Calculated properties

With PET-OMat-S (machine-learned potential), we obtain for Ge5S2Se3SnTe (space group Cm, no. 8) a ΔH_f of -0.23 eV per atom. With WC, we obtain for aluminum substituting for silicon in Co3Si2 (space group P-3m1, no. 164) (substitution level 1/12) a N(E) within ~0.4 eV of E_F of 0.628 states/eV per atom. With r2SCAN, we obtain for the (110) surface of AuCu2Zn (space group Pmm2, no. 25) (4.3 Å slab) (remark: doubtful) a vacuum work function of 4.70 eV. With PBE0-1/3, we obtain for Cd substituting for Sc in ScInGaN3 (space group Cc) (1 in 6) a computed E_LUMO − E_HOMO of 2.311 eV, a total magnetic moment per cell of 1 μ_B and a maximum spin magnetic moment on a single atom of 0.595 μ_B. Calculations on Co2Ge2VW (space group Pmn21, no. 31) with SOGGA (remark: doubtful: it includes the strain energy of another functional's geometry) yield a ΔH_f of -0.28 eV per atom. Calculations on the (100) surface of Co4Cu (space group I4/m, no. 87) (8.2 Å slab) with r2SCAN+rVV10 yield a N(E) within ~0.2 eV of E_F of 0.767 states/eV per atom, a spin polarisation in the vicinity of the Fermi level of -60.15 % and a maximum spin magnetic moment on a single atom of 2.109 μ_B. Calculations on the (100) surface of FeIrPt6 (space group I4/mmm) (7.7 Å film) with HISS yield a N(E) within ~0.2 eV of E_F of 0.411 states/eV per atom, a spin polarisation in the vicinity of the Fermi level of -29.15 % and a maximum spin magnetic moment on a single atom of 3.821 μ_B. Calculations on the (010) surface of ordered Mg0.25Zn0.75O (space group Cmcm, no. 63) (7.8 Å slab) with LDA yield an electron affinity (EA) of 4.67 eV. Calculations on the (110) surface of Cr8Ru (space group I4/mmm) (6.0 Å film) with r2SCAN (remark: doubtful: the cells may be in different spin or electronic states, so their differences needn't come from the stated change) yield a N(E) within ~0.2 eV of E_F of 0.700 states/eV per atom. Calculations on neutral arsenic on the phosphorus site (site 2 of 2) in Al6As3GaP4 (space group Imm2, no. 44) (28-atom cell, chemical potentials of the pure elements) with optPBE-vdW (remark: doubtful: it includes the strain energy of another functional's geometry) yield a defect formation enthalpy ΔH_f of 0.43 eV. With HISS, we obtain for the (110) surface of CrAl4 (space group I4/m) (9.1 Å film) a magnetic moment per atom of 0.75 μ_B/atom. With DD-RSH-CAM, we obtain for BrCoTe (space group C2/m, no. 12) a computed largest eigenvalue gap in the neighborhood of the Fermi level of 1.489 eV and a computed E_LUMO − E_HOMO of 1.489 eV. Calculations on BInNP (space group Cm, no. 8) with vdW-DF2 (remark: doubtful: it includes the strain energy of another functional's geometry) yield a ΔH_f of 0.22 eV per atom. Calculations on a neutral Sn-on-Fe antisite (next to 8 Fe and 3 Sn) in Fe5Sn (space group P-3m1) (36-atom cell, Sn-rich) with HSE06 (remark: doubtful: it includes the strain energy of another functional's geometry) yield a defect formation enthalpy ΔH_f of 2.46 eV. With MS-PBEl, we obtain for a neutral oxygen interstitial in BaLa2Mg3 (space group P4/mmm, no. 123) (24-atom cell, chemical potentials of the pure elements) (remark: doubtful: it includes the strain energy of another functional's geometry) a defect formation enthalpy ΔH_f of -4.81 eV. Calculations on a neutral vacancy on the nitrogen sublattice in CNO2Y4 (space group I4/mmm, no. 139) (periodic cell with 32 atoms) with r2SCAN yield a N(E) within ~0.4 eV of E_F of 0.217 states/eV per atom. With r2SCAN+SOC, we obtain for the (001) surface of PtGaS (space group P21) (8.4 Å film) a vacuum work function of 5.01 eV. Calculations on Fe3Ge2 (space group R-3m, no. 166) with PBEsol yield an elastic stiffness coefficient c13 of 81.82 GPa, an elastic stiffness coefficient c33 of 264.2 GPa, an elastic stiffness coefficient c44 of 68.79 GPa, a maximum spin magnetic moment on a single atom of 1.704 μ_B, a ν (Hill average) of 0.288 and a polycrystalline longitudinal sound velocity of 5.907 km s⁻¹. With r2SCAN+rVV10, we obtain for iron substituting for tungsten in ditungsten boride (space group I4/mcm, no. 140) (Fe doping level: 25%) a N(E) within ~0.4 eV of E_F of 0.496 states/eV per atom, a spin polarisation in the vicinity of the Fermi level of -15.82 %, a total magnetic moment per cell of 1.898 μ_B and a maximum spin magnetic moment on a single atom of 2.251 μ_B. With M05, we obtain for Au2GeO3 (space group Cc) a photon energy at which the absorption coefficient reaches 10 μm⁻¹ of 4.514 eV, a reflectance R at λ = 589 nm of 14.04 %, a real refractive index (589 nm) of 2.199, an imaginary refractive index (589 nm) of 0.000, a real refractive index (193 nm) of 2.396 and an imaginary refractive index (193 nm) of 1.024. With LDA, we obtain for Al substituting for Ni in UNi4Zn (space group F-43m) (1 in 16) an energy of substitution of 0.08 eV. Calculations on germanium substituting for aluminum (site 2 of 3) in Al5Co (space group P-3m1, no. 164) (substitution level 1/20) with LDA yield a N(E) within ~0.4 eV of E_F of 0.514 states/eV per atom, a spin polarisation in the vicinity of the Fermi level of -14.62 %, a total magnetic moment per cell of 1.83 μ_B and a maximum spin magnetic moment on a single atom of 0.519 μ_B. With r2SCAN, we obtain for Nb2PbSn2TiZr3 (space group Amm2, no. 38) a N(E) within ~0.4 eV of E_F of 0.874 states/eV per atom and an alloy formation enthalpy from the P-62m parent compounds Zr3Ti3Sn2Pb and Zr3Nb3Sn2Pb of -16.77 meV/atom. Calculations on indium substituting for gallium in GaSc2Zn (space group P4/mmm, no. 123) (substitution level 1/8) with r2SCAN yield a lattice parameter a of 4.724 Å, a cell parameter along the c axis of 3.358 Å, an average distance from the impurity site to the 8 nearest atoms of 2.975 Å and a change in average atomic volume of 1.332 %. With PBEsol, we obtain for Ag2PdPt5 (space group Fmmm, no. 69) (remark: doubtful: it relaxed to a cell whose proportions differ from the given one's by over 8%) a N(E) within ~0.4 eV of E_F of 1.120 states/eV per atom. With PBEsol, we obtain for the (100) surface of Hf4Rh3Ru (space group I4/mmm, no. 139) (6.8 Å slab) a vacuum work function of 4.23 eV. Calculations on the (001) surface of Ge2Sn (space group Imma, no. 74) (d_slab = 12.0 Å, hydrogen termination) with r2SCAN yield an E_vac − E_VBM of 4.35 eV. With PBEsol, we obtain for tin substituting for indium in ordered In0.25Al0.75P (space group P-4m2, no. 115) (substitution level 1/4) (remark: doubtful) a total magnetic moment per cell of 0.401 μ_B and a maximum spin magnetic moment on a single atom of 0.044 μ_B. Calculations on LuAu3 (space group Pmmn) with r2SCAN yield a N(E) within ~0.2 eV of E_F of 0.317 states/eV per atom. With PBEsol, we obtain for the (100) surface of niobium diarsenide (space group C2/m, no. 12) (12.2 Å slab) a computed VBM–CBM gap of 0.00 eV. Experiment gives bulk NbAs2 (C2/m) a band gap of 0 eV (a metal, no gap). Calculations on germanium substituting for silicon (5-fold site) in IrSi3Y (space group I4mm, no. 107) (substitution level 1/15) with HSE06 yield an energy of substitution of 0.31 eV. With PET-OMat-S (machine-learned potential), we obtain for the (11-20) surface of cobalt aluminide (space group P3m1, no. 156) (4.0 Å slab) a γ_surf of 1.69 J m-2.